r2SCAN, of the electrons alone, at long wavelengths predicts that Cu1 Dy3 Ge1 Se7 (space group P63) has a refractive index of 2.910 and a birefringence of 0.030.
G0W0@r2SCAN predicts that K1 Li2 Nb1 S4 (space group I-42m) has a least direct gap by G0W0 from r2SCAN of 3.77 eV and an excess of the least direct gap over the band gap by G0W0 from r2SCAN of 0.00 eV.
a learned potential, quasi-harmonic to first order, on a structure that the potential relaxed and DFT didn't gives Y3Pd4Ag4Sb4 (space group P-43m) a mean linear thermal expansion at 300 K by a learned potential of 13.3 10⁻⁶/K, a mean linear thermal expansion from 300 to 1000 K by a learned potential of 13.6 10⁻⁶/K, a mean Grüneisen parameter at 300 K by a learned potential of 2.01, a thermal pressure coefficient at 300 K by a learned potential of 4.01 MPa/K, a thermal expansion along a at 300 K by a learned potential of 13.3 10⁻⁶/K and a thermal expansion along b at 300 K by a learned potential of 13.3 10⁻⁶/K.
r2SCAN+rVV10 predicts that Br1 Cl2 Ge2 La3 (space group C2/m) (non-spin-polarized) has a density of 5.20 g/cm³, a cohesive energy of 4.94 eV/atom and a states at Fermi level of 0.304 per eV per atom.
HSE06 gives RbKTeSe2 (space group Cm) a calculated band gap of 1.65 eV.
r2SCAN gives Cd6 Tm2 Zn1 (space group C2/m) (remark: 4f moments left out) a magnetic moment of 0.00 μB per atom.
As measured, Zn3V2O8 (Cmce) has a linear thermal expansion coefficient of 18.1 10⁻⁶/K (298 to 873 K, mean coefficient). r2SCAN, quasi-harmonic to first order gives alpha-Zn3V2O8 a mean linear thermal expansion at 300 K by r2SCAN of 10.5 10⁻⁶/K, a mean linear thermal expansion from 300 to 1000 K by r2SCAN of 11.8 10⁻⁶/K, a mean Grüneisen parameter at 300 K by r2SCAN of 1.41 and a thermal pressure coefficient at 300 K by r2SCAN of 3.98 MPa/K.
linear response in r2SCAN gives As4 Cu1 Sn3 (space group P-43m) an electron-phonon coupling λ of 0.67.
r2SCAN gives Cu4 K1 Se3 (space group P4/mmm) a volume of 19.4 Å³ per atom.
In the lab, Ni3 Sn1 (P63/mmc) shows a volume of 12.89 Å³/atom (diffraction). PBEsol predicts that Ni3 Sn1 (space group P63/mmc) has a volume of 12.4 Å³ per atom.
r2SCAN predicts that NaBaBiF6 (space group P3) has a calculated band gap of 5.70 eV.
r2SCAN with independent particles and G0W0's gap gives ordered CaMgGe0.5Si0.5 (space group P4mm) an electronic permittivity by independent particles of 14.21 and a spread of the onset of absorption between polarisations of 0.78 eV.